Crystal & Symmetry & System & experimental value & Method & Remark & Result \\
\hline
cubic Ni₂Na & Fd-3m & - & - & PET-OMat-S (machine-learned potential) & without LO-TO splitting & highest phonon wavenumber at q = 0 (without LO–TO splitting) 293 cm⁻¹ \\
cubic Mo₃Ag & Pm-3m & - & - & PET-OMAD-S (machine-learned potential) & - & minimum optical phonon frequency ω_min at the Γ point (imaginary modes negative) 133.8 cm⁻¹ \\
wurtzite AlP & P63mc & at 1 GPa & AlP (F-43m) at ambient pressure: smallest direct gap = 3.62 eV (experimental value from Madelung's handbook) & GGA-PBEsol & - & computed min. direct gap 2.366 eV \\
Ni₃VTe₈ & - & free-standing 2D crystal, both in-plane lattice constants changed by +2.25% & - & r2SCAN meta-GGA & - & workfunction 4.7 eV \\
tetragonal MoTiN & I4₁md & +1.2% [100] uniaxial strain & - & GGA-PBEsol & - & length of lattice vector c 8.046 angstrom; volumetric mass density 7.357 g/cm³; ⟨dNN⟩ 2.037 angstrom; shortest N nearest-neighbour distance 2.023 angstrom; maximum first-shell bond length around nitrogen 2.122 angstrom; average lateral strain -0.389 % \\
chalcopyrite MgSiN₂ & I-42d & +1% strain along the [001] axis, no transverse cell relaxation & - & GGA-PBE & - & hole conductivity effective mass (directional harmonic mean) 1.489 m₀ \\
rutile (TiO₂) & - & - & C44 = 125 GPa (rutile, single crystal, 293 K), Poisson's ratio = 0.277 (rutile, single crystal, 298 K, Hill average from single-crystal constants, ultrasonic pulse), longitudinal speed of sound = 9.2 km/s (rutile, polycrystal), transverse speed of sound = 5.15 km/s (rutile, polycrystal), Debye temperature = 778.1 K (rutile, 298 K, from elastic constants, Hill average of single-crystal elastic constants, resonance) & PET-MAD-S 1.6 (machine-learned potential) & - & C44 122.2 GPa; Poisson's ratio from the Hill-averaged bulk and shear moduli 0.270; longitudinal sound velocity vl (polycrystalline) 9.378 km s⁻¹; polycrystalline transverse sound velocity 5.268 km s⁻¹; Debye temperature from elastic wave velocities 799.5 K \\
orthorhombic Ga₂Cr₃Nb₃ & Pmm2 & - & - & r2SCAN meta-GGA & doubtful: it includes the strain energy of another functional's geometry & heat of formation 0.1 eV/atom \\
Mo3ReS8 & Pmm2 & -1% biaxial strain in the (010) plane & - & GFN1-xTB (tight binding) & doubtful: it relaxed to a cell whose proportions differ from the given one's by over 8% & density of states within about 0.4 eV of the Fermi energy 0.228 states/eV per atom; total energy per atom referenced to zero strain 2.050 meV atom⁻¹; mean in-plane stress (negative in compression) -1.823 GPa \\
tetragonal SnZnHgS₄ & I-4 & -3% [110] uniaxial strain & - & GGA-PBEsol & - & total energy per atom referenced to zero strain 3.000 meV atom⁻¹; uniaxial normal stress (compression negative) -1.295 GPa \\
CuAl2-type In₂Ag & - & - & - & r2SCAN meta-GGA & - & volumetric mass density 8.307 g/cm³; ⟨dNN⟩ 2.933 angstrom \\
tetragonal TaTiO₄ & P-4m2 & - & - & GGA-PBE & - & net magnetic moment μ 0.2 μ_B/atom \\